Formula & Space group & System & Functional & Remark & Result & expt. \\
\hline
PdGeO2 & R-3m & +2.4% biaxial strain in the (0001) plane & LDA & - & density of states within about 0.2 eV of the Fermi level 0.585 states/eV per atom; mean Fermi velocity 2.782 10⁵ m/s & - \\
SnCd2F6 & Cmcm & - & PBE & - & volume 15 Å³ per atom & - \\
alpha-quartz SiO2 & P3121 & - & LDA & - & volume 11 Å³ per atom & volume 12.54 Å³/atom (diffraction) \\
wurtzite cadmium telluride & - & - & LDA & - & shear modulus (Hill average) 14.75 GPa; Young's modulus (Hill average) 39.99 GPa; elastic constant C11 66.81 GPa; elastic constant C12 38.33 GPa; elastic constant C13 31.42 GPa & CdTe (F-43m): shear modulus 13.9 GPa (polycrystal); CdTe (zincblende, F-43m): Young's modulus 37 GPa \\
Cu$_2$ScGaO$_4$ & #164 & - & PBE0 & - & calculated smallest direct gap 4.098 eV & - \\
Na$_6$PbWO$_8$ & #3 & - & PET-OMat-S (machine-learned potential) & without LO-TO splitting & highest zone-center phonon 731 cm⁻¹ & - \\
BaSi6N8 & Imm2 & +0.5% biaxial strain in the (100) plane & r2SCAN & - & lattice constant a 7.911 Å; lattice constant b 9.400 Å; lattice constant c 4.864 Å; density 3.837 g/cm³; mean distance to the nearest neighbour 1.787 Å; shortest distance from Si to its first shell of neighbours 1.669 Å & BaSi6N8 (Imm2): a = 7.932, b = 9.344, c = 4.836 Å (powder X-ray diffraction, on the paper's own axes) \\
Hf2SSe3 & P3m1 & -2% biaxial strain in the (0001) plane & PBE+D3(BJ) & without LO-TO splitting & highest zone-center phonon 315 cm⁻¹ & - \\
HfTi4S3Se7 & P3m1 & +2.4% biaxial strain in the (0001) plane, other dimensions held & r2SCAN & - & density of states within about 0.4 eV of the Fermi level 0.184 states/eV per atom & - \\
Sn$_2$Ge$_2$SSe$_3$ & #6 & under 1.5 GPa pressure & LDA & - & calculated smallest direct gap 0.343 eV & - \\
W2SSe3 & P3m1 & - & PBE+D3(BJ) & - & volume 19 Å³ per atom & - \\
ZnSnO$_3$ (zinc metastannate) & #161 & - & PBE & - & calculated band gap 1.1 eV & band gap 3.4 eV \\